{"compound": "MgCdW2O8", "space_group": "P2", "system": "[001] axis strained uniaxially by +1.2%", "method": "r²SCAN", "energy relative to the unstrained structure [meV atom⁻¹]": 0.937, "applied uniaxial stress (σ > 0 for tension) [GPa]": 2.279}
{"compound": "SnSiGe2", "space_group": "R3m", "system": "under biaxial strain of +2% in the (10-10) plane", "method": "GFN1-xTB (tight binding)", "mean atomic volume [Å³ per atom]": 25.9}
{"compound": "LiGaO2", "space_group": "P4/mmm", "method": "PBE+D3", "remark": "doubtful; without LO-TO splitting", "top zone-centre optical mode [cm-1]": 697}
{"compound": "TaVSe5", "space_group": "C2/m", "method": "GGA-PBE", "density ρ [g cm⁻³]": 5.303, "mean distance to the closest neighbouring atom [Å]": 2.413, "unit cell dimension a [Å]": 10.35, "b-axis lattice constant [Å]": 9.727, "unit-cell edge length c [Å]": 8.123, "∠(a, c) of the conventional cell [deg]": 106.2}
{"compound": "CdInAlO4", "space_group": "R3m", "method": "GGA-PBE", "density ρ [g cm⁻³]": 5.940, "mean distance to the closest neighbouring atom [Å]": 2.018, "unit cell dimension a [Å]": 3.362, "unit-cell edge length c [Å]": 27.27, "average distance from the Cd site to its 4 nearest neighbors [Å]": 2.182}
{"compound": "WMoS4", "system": "2D sheet, in-plane ε_xx = ε_yy = -0.75%", "method": "GGA-PBE", "electron affinity [eV]": 3.99}
{"compound": "Al2NP", "space_group": "P3m1", "system": "under biaxial strain of +0.75% in the (0001) plane", "method": "GGA-PBEsol", "mean atomic volume [Å³ per atom]": 15.1}
{"compound": "LiCu2", "space_group": "P-3m1", "method": "GGA-PBEsol", "DOS within ~0.2 eV of E_F [states/eV per atom]": 0.290, "average v_F [10⁵ m/s]": 9.366, "polycrystalline shear modulus in the Voigt-Reuss-Hill approximation [GPa]": 36.94, "modulus of elasticity (Hill average) [GPa]": 97.80, "elastic stiffness constant C11 [GPa]": 184.6, "elastic stiffness constant C12 [GPa]": 79.29}
{"compound": "SbI3", "system": "2D sheet, in-plane ε_xx = ε_yy = -1.6%", "method": "HSE06@PBE", "calculated band-gap energy [eV]": 2.85}
{"compound": "Mo3GeSi5", "space_group": "Cm", "method": "GGA-PBE", "density ρ [g cm⁻³]": 6.674, "mean distance to the closest neighbouring atom [Å]": 2.608, "unit cell dimension a [Å]": 8.567, "b-axis lattice constant [Å]": 3.235, "unit-cell edge length c [Å]": 9.714, "∠(a, c) of the conventional cell [deg]": 112.2}
{"compound": "Pb2TiSnO6", "space_group": "I4mm", "method": "r²SCAN", "effective mass of electrons [m_0]": 0.33}
{"compound": "GdCrO3", "space_group": "Pnma", "method": "PBE+U", "formation energy per atom [eV/atom]": -3.16}
{"compound": "CdCePd", "space_group": "P-62m", "system": "constrained to the MgCePd lattice", "method": "GGA-PBEsol", "DOS within ~0.2 eV of E_F [states/eV per atom]": 2.779, "DOS spin polarization near E_F [%]": 59.45, "highest spin moment of any atom [μ_B]": 0.534}
{"compound": "GeSi9", "space_group": "I-4", "method": "GGA-PBE", "remark": "doubtful", "effective mass of electrons [m_0]": 0.26}
{"compound": "Ruddlesden-Popper Sr2SnO4", "space_group": "I4/mmm", "system": "under biaxial strain of -1.6% in the (110) plane", "experimental value": "unstrained Sr2SnO4 (Cmce): optical gap = 4.6 eV (roughly, at an unstated temperature, by optical absorption)", "method": "GGA-PBEsol", "calculated band-gap energy [eV]": 2.95}
{"compound": "MoTiS4", "space_group": "Cmmm", "system": "on the lattice of MoZrS4", "method": "r²SCAN", "calculated band-gap energy [eV]": 0.00}